DFT results

Crystal	Symmetry	Method	Volume per atom [Å3/atom]	observed
IrRh5Se8	P2	r2SCAN	18.6	-
SrTaO2N	P212121	HSE06+D3	12.7	-
CsTiTe2	R-3m	r2SCAN+rVV10	32.9	-
chromium(III) tantalate	Pbcn	r2SCAN	10.6	-
Bi2SrO6	P-31m	r2SCAN+rVV10	15.8	volume 15.77 Å³/atom (diffraction)
AuTaHfN	P-3m1	r2SCAN	15.2	-
Ga8SbAs7	F-43m	HSE06	23.7	-
GaZnBa3	Cmcm	r2SCAN+rVV10	38.7	-